Crystal & Symmetry & Case & Method & Computed lowest direct band-gap energy E$_{dir}$ [eV] & lab value \\
\hline
As2Se3 & R-3m & - & r²SCAN+rVV10 & 0.321 & As2Se3 (phase not stated): smallest direct gap = 2.2 eV (single crystal, optical absorption and photoconduction) \\
MgZn2Te3 & Cm & +3% uniaxial strain along [100] & r2SCAN & 1.754 & - \\
Tl2TeCl6 & Fm-3m & +1% uniaxial strain along [001] & PBE0@PBE & 4.009 & - \\
tetragonal CaPbTi$_2$O$_6$ & P4/mmm & - & PBEsol+U & 1.953 & - \\
trigonal WMo$_3$S$_7$Se & P3m1 & under biaxial strain of -1% in the (0001) plane & r²SCAN+rVV10 & 1.312 & - \\
monoclinic LiInBr$_2$I$_2$ & P2/m & under biaxial strain of -1% in the (100) plane & PBE+D3(BJ) & 1.634 & - \\
CuGaSSe & Cc & -0.75% biaxial strain in the (001) plane & PBE & 0.371 & unstrained CuGaSSe (I-42d): optical gap = 1.92 eV (temperature not clearly stated, probably 77 K, absorption) \\
cubic indium germanate (In$_2$Ge$_2$O$_7$) & Fd-3m & - & PBE0@PBE & 3.783 & In2Ge2O7 (C2/m): band gap = 4.43 eV \\
monoclinic Sc$_2$Al$_3$B$_3$N$_8$ & Pm & external pressure of 2 GPa & HSE06 & 3.541 & - \\
monoclinic Sc$_4$AlGaN$_6$ & C2 & - & r2SCAN & 1.893 & - \\
monoclinic GaAlN$_2$O$_8$ & C2 & under biaxial strain of -0.8% in the (001) plane & mBJ & 6.952 & - \\
rhombohedral Li$_2$BiAsO$_6$ & R3 & - & HSE06@PBE & 3.255 & - \\
rhombohedral Li$_2$GeMoO$_6$ & R-3 & external pressure of 8 GPa & GW (G0W0 from PBE) & 3.881 & - \\
alpha-magnesium sulphate & - & - & PBE0@PBE & 8.606 & - \\
orthorhombic Bi$_2$MoO$_6$ & Cmce & - & HSE06@PBE & 1.216 & - \\
cubic perovskite cesium lead tribromide & - & - & HSE06@PBE & 2.124 & - \\
monoclinic KH$_2$PO$_3$Te & Cm & - & PBEsol & 3.007 & - \\
Ge3N4 & P31c & - & HSE06@PBE & 3.734 & - \\
rhombohedral arsenous chloride (AsCl$_3$) & R-3 & external pressure of 1 GPa & GW (G0W0 from PBE) & 5.509 & - \\
h-boron nitride & P6$_3$/mmc & external pressure of 1 GPa & HSE06@PBE & 4.711 & BN (hexagonal (layered), P63/mmc): smallest direct gap = 6.42 eV (film, 300 K, photocurrent excitation spectroscopy) \\
vacancy-ordered double perovskite potassium hexachlorotitanate & - & under uniaxial strain of -1.6% in the [110] direction & PBE & 2.074 & - \\
TiO2 & P6222 & - & r²SCANh & 4.882 & TiO2 (anatase, I41/amd): smallest direct gap = 3.98 eV (experiment quoted from earlier work) \\
monoclinic zirconium(IV) chloride (ZrCl$_4$) & P2/c & under biaxial strain of -2.4% in the (001) plane & HSE06@PBE & 5.168 & - \\
monoclinic Al$_2$TaNbO$_8$ & Cm & - & SCAN & 4.329 & - \\
monoclinic Ta$_3$VO$_{10}$ & Cm & - & HSE06 & 2.067 & - \\
zinc-blende titanium monocarbide & - & - & SCAN & 0.688 & - \\
BiTaO4 & Cmmm & - & LDA & 1.710 & BiTaO4 (P-1): band gap = 2.77 eV (powder, UV-visible diffuse reflectance) \\
wurtzite CdSe & P63mc & - & BLYP & 0.422 & band gap = 1.74 eV (300 K) \\
trigonal KAlGeO$_4$ & P31c & at the lattice parameters of KAlSiO$_4$ & r2SCAN & 4.588 & - \\
monoclinic ordered GaP$_{0.75}$As$_{0.25}$ & Cm & - & r²SCAN+D3(BJ) & 1.828 & - \\
tetragonal Sr$_2$HfZrO$_6$ & P4/mmm & - & HSE06 & 5.330 & - \\
Sr3NCl3 & Pm-3m & - & PBEsol & 1.114 & - \\